First-principles data

compound  symmetry  system  experiment  functional  remark  result
cubic CoPt3  No. 221  -  saturation moment per atom = 0.7 μB  TM  -  net magnetization 0.69 Bohr magnetons per atom
BaZrO3  I4/mcm  +3% biaxial strain in the (001) plane  unstrained BaZrO3 (perovskite, Pm-3m): band gap = 5.0 eV (powder, optical spectroscopy)  DSH  -  calculated bandgap 5.69 eV
monoclinic Sr2CaPbS4  No. 10  -  -  rev-vdW-DF2  -  electron effective mass 0.48 mₑ
monoclinic BaCa4O5  No. 12  -  -  WC  doubtful: it includes the strain energy of another functional's geometry  formation energy from the elements -2.87 eV per atom
rhombohedral Y2In2GaN5  No. 166  (10-10) plane strained biaxially by -2.25%  -  DFT-HSE06  without LO-TO splitting  ω_max(Γ) 637 cm^-1
tetragonal BaAg2Se2  No. 139  -  -  DFT-PBEsol  -  G_VRH 22.28 GPa; E_Hill 59.16 GPa; elastic stiffness constant C11 96.56 GPa; elastic stiffness constant C12 33.90 GPa; elastic stiffness constant C13 41.20 GPa
tetragonal BeZnSnPbP4  No. 82  using the BeZnSnPbAs4 cell parameters  -  DFT-HSE06  -  calculated smallest direct gap 0.793 eV
orthorhombic BaAu2InS4  No. 23  -  -  HISS  -  DOS within ~0.2 eV of E_F 0.260 states/eV per atom